monoclinic TiMoN$_2$ [C2/m] / PET-MAD-S 1.6 (machine-learned potential) / bulk modulus: 266 GPa
cubic RbSrLaTeO$_6$ [F$\bar{4}$3m], external pressure of 6 GPa / GGA-PBE / lattice parameter a: 8.488 angstrom / crystallographic density D$_x$: 5.817 g/cm3 / mean NN distance: 2.187 angstrom / shortest bond length from Sr to its first coordination sphere: 3.007 angstrom / d$_{max}$ from Sr to its first coordination shell: 3.007 angstrom / volume change: -4.604 %
orthorhombic tridymite (silicon(IV) oxide) [C222$_1$] / PBE+D3(BJ) / computed minimum vertical band gap: 5.654 eV; vs observed: SiO2 (P42/mnm): optical gap = 8.75 eV (single crystal, 290 K, optical absorption threshold)
hexagonal Fe$_2$Re [P6$_3$/mmc] / GGA-PBE / crystallographic density D$_x$: 13.97 g/cm3 / mean NN distance: 2.430 angstrom / lattice parameter a: 4.624 angstrom / c-axis lattice parameter: 7.650 angstrom / mean Re-site bond distance (CN = 16): 2.751 angstrom
tetragonal ordered InP$_{0.5}$As$_{0.5}$ [P$\bar{4}$m2] / DFT-LDA / bulk modulus: 62 GPa
tetragonal ordered W$_{0.5}$Mo$_{0.5}$O$_3$ [P4mm], (001)-plane biaxial strain: -1% / GGA-PBE / cell volume per atom: 14.4 Å^3/atom
tetragonal strontium pernitride (SrN$_2$) [I4/mmm] / GGA-PBEsol / min. optical phonon freq. at Γ (imag. as negative): 245.3 1/cm
tetragonal HfSnO$_4$ [P$\bar{4}$m2], external pressure of 15 GPa / HSE06 hybrid DFT / computed energy band gap: 3.66 eV
Sb$_2$SeTe$_2$, nanosheet, uniaxial strain of -0.5% parallel to the shortest primitive vector / MACE-MPA-0 (machine-learned potential) (remark: without LO-TO splitting) / highest-frequency Γ mode without LO–TO splitting: 188 1/cm
TiSnSe$_4$, nanosheet / GGA-PBEsol (remark: doubtful) / electronic density of states near the Fermi level (within about 0.2 eV): 0.203 states/eV per atom
MnPtNi2 [Pmmm], +1% uniaxial strain along [001] / WC / electronic density of states near the Fermi level (within about 0.2 eV): 1.354 states/eV per atom / mean carrier speed at the Fermi energy: 2.149 10⁵ m/s / spin polarization near the Fermi level: -6.75 % / maximum site-projected spin moment: 3.411 μ_B
K2NiF4-type dipotassium manganese tetrafluoride / PBEsol+U / total magnetic moment per atom: 0.00 μB/atom
HfTaSe$_4$, nanosheet, +3% in-plane biaxial strain / GGA-PBE / min. optical phonon freq. at Γ (imag. as negative): 56.20 1/cm
cubic Cs$_2$ScInBr$_6$ [Fm$\bar{3}$m] / HSE06 hybrid DFT / computed energy band gap: 3.39 eV
γ-gallium monoselenide [R3m], (0001)-plane biaxial strain: +1% / optB88-vdW / elastic strain energy: 1.766 meV/atom / half-trace of the in-plane stress tensor (compression negative): 0.981 GPa
wurtzite AlAs [P63mc], +1.5% biaxial strain in the (0001) plane / PBE0 / computed minimum vertical band gap: 2.963 eV; vs observed: unstrained AlAs (F-43m): smallest direct gap = 3.13 eV (Γ point)
tetragonal PbHfO$_2$S [P4/mmm], external pressure of 15 GPa / GGA-PBE (remark: doubtful) / hole effective mass m$_h$* harmonically averaged over directions: 0.183 m0
EuPbTi2O6 [P4/mmm] / GGA-PBEsol / maximum site-projected spin moment: 6.447 μ_B
trigonal Nb$_4$BPSe$_2$ [P$\bar{3}$m1] / GGA-PBE / cell volume per atom: 16.5 Å^3/atom
Sr2HfTiO6 [P4/mmm] / GGA-PBE / lattice parameter a: 4.065 angstrom / c-axis lattice parameter: 8.055 angstrom / crystallographic density D$_x$: 6.208 g/cm3 / mean NN distance: 2.152 angstrom / shortest bond length from Hf to its first coordination sphere: 2.032 angstrom / d$_{max}$ from Hf to its first coordination shell: 2.099 angstrom
anti-K2NiF4-type Ca$_4$Bi$_2$O / GGA-PBEsol / lattice parameter a: 4.699 angstrom / c-axis lattice parameter: 16.36 angstrom / crystallographic density D$_x$: 5.463 g/cm3 / mean NN distance: 2.686 angstrom / shortest bond length from Bi to its first coordination sphere: 3.213 angstrom / d$_{max}$ from Bi to its first coordination shell: 3.342 angstrom; vs observed: a = 4.719 Å
ZrFe6Si6 [Cmmm] / PET-OMat-S (machine-learned potential) / cell volume per atom: 12.3 Å^3/atom
Mg4CuO5 [I4/m] / GGA-PBE / cell volume per atom: 9.6 Å^3/atom
monoclinic In$_2$GaAlP$_4$ [Cm] / r2SCAN meta-GGA (remark: without LO-TO splitting) / highest-frequency Γ mode without LO–TO splitting: 428 1/cm
SnGeS2 [Cm] / DFT-LDA / cell volume per atom: 20.8 Å^3/atom
W6ZnSiSe6 [P-6] / GGA-PBE / electronic density of states near the Fermi level (within about 0.4 eV): 0.322 states/eV per atom
La2YLuO6 [P3m1] / GGA-PBE / electron effective mass m*: 1.09 m0
GeAsSe, nanosheet / r2SCAN meta-GGA / CBM depth below vacuum: 3.69 eV
wurtzite InP [P63mc] / DFT-LDA / elastic-constant Debye temperature T$_D$: 300.2 K; vs observed: InP (F-43m): Debye temperature = 321 K
B1 indium mononitride / r2SCAN meta-GGA / cell volume per atom: 12.6 Å^3/atom; vs observed: InN (P63mc): volume = 15.39 Å³/atom (diffraction)
tetragonal YScAlN$_3$ [I4mm] / GGA-PBE / computed energy band gap: 0.44 eV
SnZnTe2 [Cm] / MACE-MPA-0 (machine-learned potential) / ΔH$_f$: -0.27 eV/atom